First-principles data

Ta₂MoN₃ (R32), +2% uniaxial strain along [0001], other dimensions held
functional: PET-MAD-S 1.6 (machine-learned potential)
E_strain: 6.763 meV per atom
axial stress under uniaxial loading (tensile positive): 10.00 GPa

Rb2CsNbS4 (I-42m)
functional: RS-DDH
calculated bandgap: 4.72 eV

CaScZn₄ (Pmmm), +2% biaxial strain in the (001) plane
functional: r2SCAN
volume: 19.4 Å³ per atom

NaCaP (F4̄3m)
functional: r2SCAN
Tr(κ_L)/3 at 300 K: 8.962 W m-1 K-1
mean κ_lat of the monoisotopic crystal at T = 300 K: 9.055 W m-1 K-1

Ni3Co4Ge2 (P-3m1)
functional: LDA
magnetic moment per atom: 0.45 μ_B/atom

GeSi7 (Pmm2)
functional: PBEsol
Hill shear modulus: 60.61 GPa
isotropic Young's modulus in the Voigt–Reuss–Hill (VRH) scheme: 148.7 GPa
isotropic Poisson ratio (VRH): 0.227
Vickers hardness predicted by an empirical model: 9.152 GPa
polycrystalline longitudinal elastic wave velocity v_l: 7.906 km/s

Mo3Co3Al2 (R32)
functional: HSE06
single-crystal elastic constant C33: 337.9 GPa
single-crystal elastic constant C44: 60.00 GPa
isotropic Poisson ratio (VRH): 0.391
polycrystalline longitudinal elastic wave velocity v_l: 5.952 km/s
isotropic aggregate V_S: 2.522 km/s
Debye characteristic temperature from elastic data: 360.8 K

K₂Li₃I₅ (C2/m)
functional: r2SCAN
formation energy per atom: -1.63 eV/atom

La₂Ag₃NiAl₂ (P3m1)
functional: PBEsol+DMFT
calculated bandgap: 0.00 eV

fergusonite LuNbO₄
functional: PET-MAD-S 1.6 (machine-learned potential)
remark: without LO-TO splitting
ω_max(Γ): 767 cm^-1

Mg₄Pd₃In (P4/mmm)
functional: PBEsol
formation energy per atom: -0.55 eV/atom

NbN (R3m)
functional: r2SCAN
volume: 10.8 Å³ per atom
experimental value: NbN (Fm-3m): volume 10.57 Å³/atom (diffraction)

AgBi3S6 (P-1), +1.6% uniaxial strain along [010]
functional: optPBE-vdW
volume: 25.5 Å³ per atom

Nb₄WCr (P4/mmm)
functional: PBEsol+DMFT
largest persistent d-electron local moment in the paramagnet: 0.451 μ_B
instantaneous d-shell moment (maximum over sites): 2.007 μ_B
m*/m_band: 1.201

KRhSe2 (R3m), +3% biaxial strain in the (0001) plane, other dimensions held
functional: HSE06
remark: without LO-TO splitting
ω_max(Γ): 241 cm^-1

Ba₂LaRuO₆ (R3̄), -0.75% biaxial strain in the (0001) plane
functional: HISS
remark: not the ground state
calculated bandgap: 3.22 eV